First-principles data

Mg2In2O5 (space group P63/mmc) (+2% biaxial strain in the (11-20) plane) was studied in PBE0@PBE, where its calculated smallest direct gap equals 3.736 eV.
Within PBEsol, NiPtCoCu (space group Pmmm, No. 47) is found to have a net magnetic moment of 0.7 μB/atom.
Within PET-OMat-S (machine-learned potential), WZrTe8 (space group P422, No. 89) (remark: without LO-TO splitting) is found to have a highest zone-center phonon frequency of 200 cm-1.
Within PBEsol, TaSbO5 (space group Cmcm, No. 63) is found to have a mean electron effective mass of 0.43 m_e.
Within r2SCAN, AuRb (space group Pm-3m, No. 221) (on the lattice of CsAu) is found to have a hole mass (harmonic mean over directions) of 0.263 m_e.
In the lab, Cd0.5Zn0.5Se (alloy, F-43m) shows a band gap of 2.1 eV (experimental value quoted from Adachi's 2009 compilation). ordered Cd0.5Zn0.5Se (space group R3m, No. 160) was studied in PBE0@PBE, where its calculated band gap equals 2.3 eV.
Within PBE+D3(BJ), CrBr2 (space group P-3m1, No. 164) is found to have a density of states at the Fermi level of 1.456 states/eV per atom, a mean Fermi velocity of 1.418 10⁵ m/s, a spin polarisation near the Fermi level of 100 %, a largest spin moment on one atom of 3.664 μB and an energy relative to the P42/mnm structure of 20.13 meV/atom.
Within PBEsol, Al8Co4Zr (space group I4/mmm, No. 139) is found to have a formation energy of -0.5 eV/atom.
Within PBEsol, Al3Ag (space group P4/mmm, No. 123) (-3% biaxial strain in the (001) plane, other dimensions held) is found to have an energy relative to the unstrained cell of 22.38 meV/atom and a mean in-plane stress, positive in tension of -8.053 GPa.
Measurements on RuNb (P4/mmm) at ambient pressure find a volume of 15.88 Å³/atom (diffraction). Within PBE, RuNb (space group P4/mmm, No. 123) (at 3 GPa) is found to have a volume of 16 Å³/atom.
Ga2Al3As5 (space group R3m) was studied in GFN1-xTB (tight binding), where its volume equals 23 Å³/atom.
Y2SiGeO7 (space group Cm, No. 8) was studied in PBEsol, where its mean electron effective mass equals 0.47 m_e.
Within PET-OMat-S (machine-learned potential), Al2NiTa (space group I4/mmm, No. 139) is found to have a lowest optical phonon at the zone centre (negative if imaginary) of 40.56 cm⁻¹.
A 2D sheet of PtZrS4 was studied in PBE, where its calculated band gap equals 0.8 eV.
alpha-quartz BeF2 (space group P3_121, No. 152) (+1.5% biaxial strain in the (0001) plane, other dimensions held) was studied in WC, where its calculated band gap equals 8.4 eV.
Within PBEsol, CuZn4Ca (space group Cmmm, No. 65) (-0.75% biaxial strain in the (001) plane) is found to have a longest distance from Ca to its first shell of neighbours of 3.339 Å and a strain normal to the (001) plane of 0.410 %.
ZrCl3 (space group P6_3/mcm, No. 193) (+1.6% biaxial strain in the (0001) plane) was studied in LDA (VWN) (remark: doubtful: the k-points may have missed a band edge, or a crossing of bands), where its density of states within about 0.2 eV of the Fermi level equals 0.359 states/eV per atom.
MoW2Ta (space group P2/m, No. 10) (+1.5% biaxial strain in the (001) plane) was studied in PBEsol, where its longest distance from Mo to its first shell of neighbours equals 2.798 Å and its strain normal to the (001) plane equals -1.253 %.
MoTaW12 (space group P-1, No. 2) was studied in GFN1-xTB (tight binding), where its volume equals 17 Å³/atom.
HfTi2WS8 (space group P-6m2, No. 187) was studied in r2SCAN (remark: doubtful: the average over energy may be far from the value at the Fermi level itself, and can even change the other way), where its density of states within about 0.4 eV of the Fermi level equals 0.167 states/eV per atom.
Cu5Ni (space group C2/m, No. 12) (+1% biaxial strain in the (001) plane) was studied in r2SCAN, where its calculated band gap equals 0.0 eV.
Bi-V was studied in LDA, where its density of states within about 0.2 eV of the Fermi level equals 0.635 states/eV per atom and its mean Fermi velocity equals 13.96 10⁵ m/s.
SnHgLa2O6 (space group P4/mmm, No. 123) was studied in PBE (remark: doubtful), where its density of states within about 0.2 eV of the Fermi level equals 0.378 states/eV per atom.
Pb3Sn2Si3 (space group R3m, No. 160) (-2% biaxial strain in the (0001) plane) was studied in PBE, where its energy relative to the unstrained cell equals 7.201 meV/atom and its mean in-plane stress, positive in tension equals -1.810 GPa.
Within PBEsol, Fe3Co5 (space group Pmm2) (+0.8% biaxial strain in the (010) plane) (remark: doubtful) is found to have a volume of 10 Å³/atom.
Within PBE, Cu2Zn (space group I4/mmm, No. 139) is found to have a volume of 13 Å³/atom.
ordered Sn0.5Ge0.5O (space group I4mm, No. 107) was studied in rev-vdW-DF2, where its energy relative to the P4/nmm order equals -0.011 meV/atom.
Within PBEsol, vacancy-ordered double perovskite WCs2Cl6 is found to have a density of states within about 0.2 eV of the Fermi level of 1.296 states/eV per atom, a shear modulus (Hill average) of 6.51 GPa, a Young's modulus (Hill average) of 16.68 GPa, an elastic constant C11 of 19.46 GPa, an elastic constant C12 of 9.36 GPa and an elastic constant C44 of 7.71 GPa.
Ni8CoFe2Mn (space group Pmm2, No. 25) (-1.2% uniaxial strain along [010]) was studied in RPBE, where its net magnetic moment equals 1.3 μB/atom.
InScY6N8 (space group C2/m, No. 12) (+3% uniaxial strain along [100]) was studied in r2SCAN, where its lattice constant a equals 22.91 Å, its lattice constant b equals 3.396 Å, its lattice constant c equals 5.902 Å, its density equals 5.854 g/cm³, its mean distance to the nearest neighbour equals 2.401 Å and its shortest distance from Y to its first shell of neighbours equals 2.390 Å.
Within vdW-DF-cx, Heusler SnCo2Ti (remark: doubtful) is found to have a density of states within about 0.2 eV of the Fermi level of 0.625 states/eV per atom and a spin polarisation near the Fermi level of 5.13 %.
ordered Ga0.5Al0.5P (space group R3m, No. 160) was studied in PBEsol, where its density equals 3.244 g/cm³ and its mean distance to the nearest neighbour equals 2.361 Å.